Crystal & Symmetry & System & Theory & Remark & Result & expt. \\
\hline
PbAl$_2$S$_4$ & Cccm & $\mathrm{H_{i}}^{0}$, vs. pure elements, 28 atoms/cell & DFT (PBEsol) & - & E$_f$ 1.76 eV & - \\
Si & - & - & DFT (PBE) & - & theoretical VBM–CBM gap 0.61 eV & band gap = 1.12 eV (diamond cubic, 300 K, absorptance spectroscopy with Tauc analysis) \\
RuCo5 & P2/m & - & DFT (PBE) & - & minimum atomic pair distance r$_{min}$ 2.469 Å & - \\
Au & Fm-3m & neutral Au vacancy, 27-atom cell & DFT (PBE) & doubtful & average DOS within approximately ±0.4 eV of the Fermi level 0.335 states/eV per atom & - \\
HfSnO4 & P21/c & (010) surface, 7.2 Å film & DFT (r2SCAN) & - & theoretical smallest valence-to-conduction band gap at the same k-point 2.919 eV & - \\
Mn5Si3-type Nb$_5$Si$_3$ & - & $\mathrm{V_{Nb}}^{0}$ (8-fold site), calculated in a cell of 32 atoms & DFT (PBE) & doubtful: the result may have an error that comes from the set-up or the analysis & average nearest-neighbor outward relaxation at the defect site -0.089 Å & - \\
InAlP$_2$ & P$\bar{4}$m2 & $\mathrm{Ge_{Al}}$, sublattice concentration 1/8 & WC & doubtful & total spin magnetic moment of the cell 0.176 μB; maximum site-projected spin moment 0.032 μB & - \\
PbGeSSe(1 0 0) surface & Pmn2$_1$ & 8.1 Å thin film & revTPSS & - & VBM depth below vacuum 4.64 eV & - \\
SrAgSF & P4/nmm & (100) surface, 6.1 Å film & HSE06@PBE & - & theoretical VBM–CBM gap 1.62 eV & - \\
FeRh$_2$Ni(11$\bar{2}$0) surface & P$\bar{6}$m2 & 5.2 Å thin film & DFT (PBEsol) & doubtful & surface energy σ 2.96 J/m^2 & - \\
ZrGeTe4 & Cmc21 & sheet, 1 layer & vdW-DF2 & - & VBM depth below vacuum 4.85 eV & - \\
SnSi$_7$ & C2/m & - & DFT (r2SCAN) & - & mean atomic volume 21.7 Å³/atom & - \\
Be$_2$ZnF$_6$ & C222 & - & DFT (PBEsol) & - & mean atomic volume 15.0 Å³/atom & - \\
Ta$_3$Ge$_4$Si$_2$(0 0 1) surface & C2 & 13.4 Å thin film & DFT (PBEsol) & - & workfunction 4.37 eV & - \\
WSiGe(0 1 0) surface & Pmmn & 4.0 Å thin film & DFT (r2SCAN) & - & workfunction 4.60 eV & - \\
MgCdSn$_2$O$_6$ & Cm & - & DFT (PBE) & - & crystal density 5.713 g/cc; average nearest-neighbor distance 2.054 Å; a-axis length 11.82 Å; unit cell dimension b 3.271 Å; length of lattice vector c 7.412 Å; ∠(a, c) of the conventional cell 107.5 degrees & - \\